DFT results

Crystal	Symmetry	System	Theory	Remark	Result	experimental value
YRh$_2$AlGe	P4/nmm	-	SevenNet-0 (machine-learned potential)	-	min. optical phonon freq. at Γ (imag. as negative) 41.49 cm⁻¹	-
NaRuO$_3$	P2$_1$/m	-	TPSS	doubtful: it includes the strain energy of another functional's geometry	formation enthalpy -1.2 eV atom⁻¹	-
β-Mg$_2$Si	-	-	PBEsol	-	V/N 21 A^3/atom	volume 21.22 Å³/atom (diffraction)
SrAg$_2$Pd	Cmcm	-	MS-B86bl	doubtful: it includes the strain energy of another functional's geometry	formation enthalpy -0.3 eV atom⁻¹	-
cotunnite-type CaH2	Pnma	-	TPSSh	-	calculated band gap 4.0 eV	-
Ca2BiNbO6	C2/m	-	r2SCAN	-	ρ 5.686 g cm⁻³; mean NN distance 2.095 Å; a 9.901 Å; b lattice parameter 5.850 Å; length of lattice vector c 5.779 Å; angle between the a and c axes of the conventional cell 123.5 degrees	-
Ag$_2$Cr$_3$TaS$_8$	R$\bar{3}$m	spins parallel	sX-LDA	-	maximum local spin moment 3.461 Bohr magnetons	-
EuCoZn$_3$	Pm$\bar{3}$m	at 15 GPa	mBEEF	doubtful	magnetic moment 1.3 μ_B/atom	-
Na$_2$ThSb$_2$	P$\bar{3}$m1	+0.75% shear strain between [1-100] and [11-20]	PBEsol	doubtful	hole effective mass (harmonic mean over directions) 0.373 m₀	-
HfPdSb	P$\bar{6}$2m	-	PET-OMat-S (machine-learned potential)	-	incompressibility 129 GPa	-
Y3Sb2Se	Immm	-	PET-OMAD-S (machine-learned potential)	-	min. optical phonon freq. at Γ (imag. as negative) 47.65 cm⁻¹	-
Mg$_2$MoO$_5$	Cmcm	-	RS-DDH	-	calculated band gap 3.5 eV	-
N	Cmcm	at 3 GPa	r2SCAN+D3(BJ)	-	V/N 15 A^3/atom	-
Hf$_3$VFe$_4$	P4/mmm	-	PBEsol+SOC	-	magnetic moment 0.1 μ_B/atom	-
CrRu$_3$	Pmm2	-	HSE03	-	calculated band gap 0.0 eV	-
MnOs$_6$Ga	P$\bar{6}$m2	-	MACE-MPA-0 (machine-learned potential)	-	formation enthalpy 0.2 eV atom⁻¹	-
C$_2$H$_4$As$_4$	Cc	-	rVV10	-	average distance from the As site to its first coordination shell 2.255 Å	-
In$_8$N$_3$As$_4$Sb	P3m1	-	MACE-MPA-0 (machine-learned potential)	-	incompressibility 61 GPa	-
CuAl$_6$	C2/m	-	r2SCAN	-	V/N 15 A^3/atom	-
BaSrHgPb	F-43m	-	LDA	-	polycrystalline longitudinal sound velocity 2.762 km s⁻¹; transverse wave speed c$_T$ in a polycrystalline solid 1.563 km s⁻¹; Debye characteristic temperature from elastic data 161.7 K	-
monoclinic benzene (C$_6$H$_6$)	-	-	r2SCAN+rVV10	-	CBM effective mass 1.50 m₀	-
Cs2NaInCl6	Fm-3m	-	PET-OMat-S (machine-learned potential)	-	arithmetic mean of the Voigt and Reuss shear moduli 10.38 GPa; Hill-averaged Young's modulus 26.16 GPa; second-order elastic constant C$_{11}$ 33.45 GPa; second-order elastic constant C$_{12}$ 10.46 GPa; second-order elastic constant C$_{44}$ 9.70 GPa; ν$_H$ 0.260	-
La2SiBr2	R-3m	-	PET-OMAD-S+D3(BJ) (machine-learned potential)	-	V/N 30 A^3/atom	-
Pt$_2$PdSe$_6$	P$\bar{3}$1m	-	HSE06+D3(BJ)	-	calculated band gap 0.0 eV	-
NaScTi2O6	R3	on the lattice of NaScPb2O6	TASK	-	CBM effective mass 2.61 m₀	-
Hf$_3$Zr$_6$Ti$_3$Fe$_2$Se$_4$	P31m	at 6 GPa	r2SCAN	-	V/N 18 A^3/atom	-
Li4H16Sb3PC4O12	P1	on the lattice of Li4H16As3PC4O12	HSE06+D3	-	mean NN distance 1.330 Å; average of the 4 shortest interatomic distances from the Sb site 1.929 Å	-
BaZrN2	R-3m	-0.8% biaxial strain in the (10-10) plane	LDA	doubtful: the average over energy may be far from the value at the Fermi level itself, and can even change the other way	average DOS within approximately ±0.2 eV of the Fermi level 0.175 states/eV per atom	-
Sc4InAl2N7	R-3m	-	SevenNet-0+D3(BJ) (machine-learned potential)	-	arithmetic mean of the Voigt and Reuss shear moduli 110.2 GPa; Hill-averaged Young's modulus 286.9 GPa; second-order elastic constant C$_{11}$ 386.0 GPa; second-order elastic constant C$_{12}$ 196.4 GPa; second-order elastic constant C$_{13}$ 147.0 GPa; second-order elastic constant C$_{33}$ 421.1 GPa	-
In$_2$Al$_5$As$_6$P	R3m	-	HSE06	-	calculated direct gap E$_g$,dir 1.800 eV	-
Y$_3$PtCd$_2$	P$\bar{3}$m1	-	MACE-MPA-0 (machine-learned potential)	-	formation enthalpy -0.6 eV atom⁻¹	-
KReF$_6$	R$\bar{3}$m	-	PBEsol	-	ρ 4.569 g cm⁻³; mean NN distance 2.010 Å; a 7.567 Å; length of lattice vector c 7.460 Å; average of the 12 shortest interatomic distances from the K site 2.937 Å	-